Computed values

Pt3HfTeSe7 in P3m1, at 1 GPa / MN15-L / density of states within about 0.4 eV of the Fermi energy 0.240 states/eV per atom
Pb2Ti2O5 in P4/mmm / PBEsol+U / calculated VBM–CBM gap 0.0 eV
MoMnCu6 in P-6m2 / HSE06 hybrid DFT (remark: not the ground state) / density of states within about 0.2 eV of the Fermi energy 0.259 states/eV per atom / spin polarisation of the electronic states near the Fermi level -23.28 % / highest spin moment of any atom 4.446 μB
TiMoMn4 in F-43m / DFT (PBEsol) / ΔH_f -0.2 eV per atom
Hf3Pt2FeAl3 in P-62m / DFT (PBEsol) / spin polarisation of the electronic states near the Fermi level -0.07 % / highest spin moment of any atom 0.955 μB
FeCo4Ni in P6/mmm, on the lattice of FeCo4Pt / HISS / calculated VBM–CBM gap 0.0 eV
CaPdO3 in P6_3/mmc, at 4 GPa / mBJ / hole effective mass (harmonic mean over directions) 2.470 m₀
In2STe2 in Imm2 / DFT (PBEsol) / ΔH_f -0.3 eV per atom
rock-salt CsF / AM05 / volume per atom 28 Å^3/atom [expt.: volume = 27.11 Å³/atom (diffraction)]
RuO4 in C2/c, at 1.5 GPa / rev-vdW-DF2 / volume per atom 14 Å^3/atom
monoclinic AlNbO4, +1.5% uniaxial strain along [010] / HSE06 hybrid DFT (remark: doubtful) / conduction-band effective mass 1.26 m₀
RuCu2Al3 in P-3m1 / mBEEF (remark: doubtful: it includes the strain energy of another functional's geometry) / ΔH_f -0.5 eV per atom
Mn4Si7 in P-4c2, -0.8% uniaxial strain along [001] / HISS / calculated min. direct gap 1.575 eV [expt.: Mn4Si7 (P-4c2): smallest direct gap = 0.9 eV (film, optical absorption)]
HfZnGa2 in P4/mmm / MS-PBEl / ΔH_f -0.4 eV per atom
RhCo3Ag3Pt in P-4m2 / MACE-MPA-0 (machine-learned potential) / ΔH_f 0.3 eV per atom
Hf2ZrTiO8 in C2/m / HSE06 hybrid DFT / calculated min. direct gap 4.183 eV / hole effective mass (harmonic mean over directions) 2.059 m₀
Ta3NbFe4Co4Ga4 in P-43m, +3% biaxial strain in the (111) plane / DFT (PBEsol) / density of states within about 0.4 eV of the Fermi energy 0.632 states/eV per atom / spin polarisation of the electronic states near the Fermi level 48.07 % / highest spin moment of any atom 0.606 μB / ⟨σ_∥⟩ (tension positive) 11.78 GPa
As2SSe2 in C2/m / HSE06+D3(BJ) / calculated VBM–CBM gap 1.1 eV [expt.: As2SSe2 (amorphous): optical gap = 1.94 eV]
AlCl3 in P2_1/c, at 8 GPa / DD-r2SCANH / calculated min. direct gap 6.851 eV
MnRhCoSi in F-43m, -1% biaxial strain in the (001) plane / PBEsol+DMFT / calculated VBM–CBM gap 0.0 eV
Fe3B in I-42m, -3.6% biaxial strain in the (100) plane / PET-OMat-S (machine-learned potential) / E_strained − E_unstrained 21.50 meV per atom / ⟨σ_∥⟩ (tension positive) -10.51 GPa
Ga3Al2P4Sb in Imm2 / SCAN (remark: doubtful) / hole effective mass (harmonic mean over directions) 0.320 m₀
PtNiAl2 in P4/mmm / MS-PBEl / density of states within about 0.2 eV of the Fermi energy 0.377 states/eV per atom / average v_F 7.691 10⁵ m/s / energy difference ΔE with respect to the Fm-3m phase 27.42 meV per atom
CoPtNi3Al5 in I4/mmm / DFT (PBEsol) / net magnetic moment μ 0.0 μB per atom
SbNSe in P2_1/c, -1% biaxial strain in the (001) plane / r2SCAN+D3(BJ) / hole effective mass (harmonic mean over directions) 0.280 m₀
V4Re5 in I4/mmm / DFT (PBEsol) / density of states within about 0.2 eV of the Fermi energy 0.614 states/eV per atom
GeSi4C in Imm2, +1.6% uniaxial strain along [010] / GFN1-xTB (tight binding) / E_strained − E_unstrained 2.138 meV per atom / σ (uniaxial, tension positive) 2.316 GPa
C10H8BCl2N2 in P-1, at 4 GPa / HSE06+D3 / calculated VBM–CBM gap 0.4 eV
VW4Ge3 in I4/mcm, -0.75% biaxial strain in the (001) plane / r2SCAN meta-GGA / ε_⊥ (normal to the (001) plane) 0.591 %
KInAs in C2/m, on the lattice of RbInAs / HSE06 hybrid DFT / calculated min. direct gap 1.039 eV
MnSn6 in Cmcm / SCAN+rVV10 / density of states within about 0.4 eV of the Fermi energy 0.536 states/eV per atom / spin polarisation of the electronic states near the Fermi level -9.67 % / highest spin moment of any atom 3.910 μB
Mg2CdZnS4 in P3m1 / DFT-LDA / conduction-band effective mass 0.19 m₀